Measurements on unstrained Nb2O5 (N, C2/m) find a highest zone-centre phonon of 995 cm⁻¹ (298 K). Calculations on R-Nb$_2$O$_5$ (ε_[001] = -1%, uniaxial) with DFT (PBEsol) (remark: without LO-TO splitting) yield a highest optical phonon frequency at Γ of 810 cm-1. Calculations on Sr$_3$Se$_2$Te (P-3m1) with r2SCAN meta-GGA yield a ΔE$_f$ of -2.3 eV atom⁻¹. Calculations on PtGaGe (platinum gallium germanide) (F-43m) with PET-OMat-S (machine-learned potential) (remark: without LO-TO splitting) yield a highest optical phonon frequency at Γ of 156 cm-1. Calculations on intermetallic Sc$_3$Pd (Immm) with DFT-LDA yield a density of states N(E) averaged over approximately E$_F$ ± 0.4 eV of 1.114 states/eV per atom. Calculations on CaGa6 (P4/mmm) with PET-MAD-S 1.6 (machine-learned potential) (remark: without LO-TO splitting) yield a highest optical phonon frequency at Γ of 275 cm-1. With GFN1-xTB (tight binding), we obtain for Be$_4$Se$_3$O (Amm2) (remark: without LO-TO splitting) a highest optical phonon frequency at Γ of 693 cm-1. Calculations on Ba$_3$Mg$_3$SbAs$_2$H$_3$ (R3) with DFT (PBEsol) yield a static dielectric constant κ of 16. With TM, we obtain for δ-Al$_3$Ni$_2$ a density of states N(E) averaged over approximately E$_F$ ± 0.2 eV of 0.263 states/eV per atom. With DFT (PBEsol), we obtain for Rb$_2$K$_3$AgO$_2$Te (Pmm2) a bulk modulus K of 23 GPa. With r2SCAN meta-GGA, we obtain for intermetallic Ta$_4$Nb$_4$NiPd$_3$ (I4mm) (under 6 GPa) a change in cell volume of -2.768 %. Calculations on intermetallic VRhZn (P4/nmm) with DFT (PBEsol) (remark: without LO-TO splitting) yield a highest optical phonon frequency at Γ of 336 cm-1. As measured, LiO (P63/mmc) at ambient pressure has an optical gap of 3.0 eV (powder, 295 K, UV/Vis diffuse reflectance). With HSE06 hybrid DFT, we obtain for LiO (lithium oxide) (C2/m) (under 6 GPa) a calculated direct gap E$_g$,dir of 5.352 eV. With r2SCAN meta-GGA, we obtain for BaLaTeS (C2/m) a Te–neighbour distance averaged over the 6 closest atoms of 3.302 angstrom and a S–neighbour distance averaged over the 6 closest atoms of 3.147 angstrom. Calculations on Sn$_3$SSe$_5$ (R3) with MACE-MPA-0+D3(BJ) (machine-learned potential) yield a stiffness matrix element C44 of 9.12 GPa and a Poisson's ratio (Hill) of 0.242. Calculations on WMoTaC$_3$ (tungsten molybdenum tantalum carbide) (P-6) with HSE06 hybrid DFT yield an average volume per atom of 11 Å³/atom. With r²SCAN+SOC, we obtain for intermetallic CaLa$_2$Pd$_3$ (P4/mmm) a density of states N(E) averaged over approximately E$_F$ ± 0.4 eV of 0.567 states/eV per atom. With HSE06 hybrid DFT, we obtain for intermetallic Cu$_3$Zn$_2$Al (Cmmm) an average volume per atom of 13 Å³/atom. With DFT (PBEsol), we obtain for Ta$_3$V$_3$N$_4$ (tantalum vanadium nitride) (P4mm) a ρ(300 K) of 31 μΩ cm. With EAM (force field), we obtain for FePt2Ni (P4/mmm) (-2.25% uniaxial strain along [001], other dimensions held) a lowest zone-centre optic mode frequency (negative when imaginary) of 104.5 cm-1. As measured, unstrained MnGa4 (cubic PtHg4 type, Im-3m) has an ordered moment of 0.8 μB (for Mn, 1.5 K, neutron powder diffraction). Calculations on intermetallic MnGa$_4$ (Im-3m) ((111)-plane biaxial strain: +2%) with HSE06 hybrid DFT yield a density of states N(E) averaged over approximately E$_F$ ± 0.4 eV of 0.262 states/eV per atom, a maximum atom-resolved spin moment of 3.147 μ_B, an energy relative to the unstrained structure of 7.102 meV/atom and an average in-plane stress (tensile positive) of 3.019 GPa. With DFT-LDA, we obtain for CuAu-ordered CuInS2 (P-4m2) a lowest zone-centre optic mode frequency (negative when imaginary) of 68.00 cm-1. Calculations on intermetallic Zr$_2$Cr$_3$Ir (R-3m) with r2SCAN meta-GGA yield a lowest zone-centre optic mode frequency (negative when imaginary) of 126.3 cm-1. When VB2 (P6/mmm) is measured, the resistivity is 16 μΩ cm. Calculations on AlB2-type VB$_2$ with r2SCAN meta-GGA yield a ρ(300 K) of 8 μΩ cm. With AM05, we obtain for intermetallic YScIn (P4/nmm) (remark: doubtful: it includes the strain energy of another functional's geometry) a ΔE$_f$ of -0.4 eV atom⁻¹. With DFT (PBEsol), we obtain for Sr₆SnGeNF (F4̄3m) a bulk modulus K of 41 GPa. With r²SCAN+rVV10, we obtain for SrGe2I6 (C2/m) a ΔE$_f$ of -1.1 eV atom⁻¹. With DFT (PBEsol), we obtain for BeOsSi (I4mm) a hole conductivity effective mass (directional harmonic mean) of 0.309 m_e, a Voigt–Reuss–Hill shear modulus of 202.4 GPa, an aggregate Young's modulus Y (VRH) of 480.0 GPa, a stiffness matrix element C11 of 479.2 GPa and a stiffness matrix element C12 of 137.8 GPa. With DFT (PBEsol), we obtain for ZnAl$_4$Sb$_4$S (R3m) a conduction-band effective mass of 0.13 m_e. Calculations on intermetallic Sc$_3$Ru$_2$Au (Cmmm) with DFT (PBEsol) yield a density of states N(E) averaged over approximately E$_F$ ± 0.2 eV of 0.304 states/eV per atom, a Voigt–Reuss–Hill shear modulus of 68.30 GPa, an aggregate Young's modulus Y (VRH) of 177.6 GPa, a free-carrier plasma energy averaged over all directions of 4.210 eV, a mean ρ$_0$ × λ over crystal directions of 18.56 10⁻¹⁶ Ω m² and a Poisson's ratio (Hill) of 0.300. With Stillinger-Weber (force field), we obtain for Zn$_7$Se$_2$Te$_5$ (R3m) an average volume per atom of 27 Å³/atom. With HSE06 hybrid DFT, we obtain for Pb$_3$S$_2$Se (C2/c) an average volume per atom of 28 Å³/atom. Calculations on InAl$_3$P$_3$As (P3m1) with GFN1-xTB (tight binding) yield an average volume per atom of 23 Å³/atom.